Calculations on MoY6O12 in R-3 with r²SCAN yield a volume of 13.5 Å³/atom.
With r²SCAN, we obtain for Ag6Al5 in Cm a volume of 16.5 Å³/atom.
With r²SCAN, we obtain for CrBa3O6 in Cmc2_1 a volume of 20.2 Å³/atom.
With r²SCAN, we obtain for FeRhS4 in P21/c a volume of 14.3 Å³/atom.
With r²SCAN, we obtain for CuAg2AsSe4 in I-42m a volume of 24.3 Å³/atom.
Calculations on In2GeSe4 in C2/m with optB86b-vdW yield a volume of 25.3 Å³/atom.
With r2SCAN+rVV10, we obtain for MoCrTe4 in P-6m2 a volume of 26.4 Å³/atom.
With r2SCAN+rVV10, we obtain for gibbsite AlO3H3 a volume of 7.4 Å³/atom. In the lab, it shows a volume of 7.39 Å³/atom (diffraction).
With r²SCAN, we obtain for ZnMnGe in Cmcm a volume of 15.4 Å³/atom.
Calculations on Al3Ca2Si in P6/mmm with r²SCAN yield a volume of 23.8 Å³/atom.
Calculations on α-quartz GeO2 in P3121 with r²SCAN yield a volume of 13.6 Å³/atom. Experiment gives it a volume of 13.53 Å³/atom (diffraction).
Calculations on Ni3La4Ge in Amm2 with r²SCAN yield a volume of 24.3 Å³/atom.
With r²SCAN, we obtain for Zn5Fe4 in I4/mmm a volume of 12.8 Å³/atom.
Calculations on CoFe6Si in R-3m with r²SCAN yield a volume of 11.5 Å³/atom.
Calculations on PtCd2O4 in Pbam with r²SCAN yield a volume of 12.2 Å³/atom.
Calculations on VTi2C3 in P-3m1 with r²SCAN yield a volume of 9.7 Å³/atom.
With r2SCAN+U, we obtain for MoO5P in Cc a volume of 12.4 Å³/atom. As measured, MoO5P (Cc) has a volume of 12.23 Å³/atom (300 K, diffraction).
With r²SCAN, we obtain for AlMnGe in Fdd2 a volume of 13.9 Å³/atom. Experiment gives AlMnGe (P4/nmm) a volume of 15.15 Å³/atom (diffraction).
With r²SCAN, we obtain for Ti3Ba3O8 in P4/mmm a volume of 13.9 Å³/atom.
Calculations on K3HP2O6F2 in Cc with r²SCAN yield a volume of 14.0 Å³/atom.
Calculations on SrZrSe3 in Pnma with HSE06+D3 yield a volume of 24.4 Å³/atom.
Calculations on MgHfO3 in R3c with HSE06 yield a volume of 11.4 Å³/atom.
With r2SCAN+rVV10, we obtain for HgCs2SiTe4 in I-42m a volume of 37.5 Å³/atom.
With r2SCAN+rVV10, we obtain for half-Heusler BiNiY a volume of 22.1 Å³/atom.
With r2SCAN+rVV10, we obtain for Bi2BaLi4 in R-3m a volume of 25.8 Å³/atom.
With r²SCAN, we obtain for TlTi6Sb in Amm2 (without spin polarization) a volume of 17.9 Å³/atom.
Calculations on CdFe in P6/mmm with r²SCAN yield a volume of 18.3 Å³/atom.
Calculations on FeMg3O4 in Pm-3m with r2SCAN+U yield a volume of 9.6 Å³/atom.
Calculations on SnTi3N in Cmcm with r²SCAN yield a volume of 14.9 Å³/atom.
Calculations on ThBiTe in P4/nmm with r2SCAN+rVV10 yield a volume of 31.1 Å³/atom.
With rev-vdW-DF2, we obtain for ThPtTe2 in P3m1 a volume of 31.4 Å³/atom.
With r²SCAN, we obtain for Ag2SiF6 in C2/m a volume of 13.0 Å³/atom.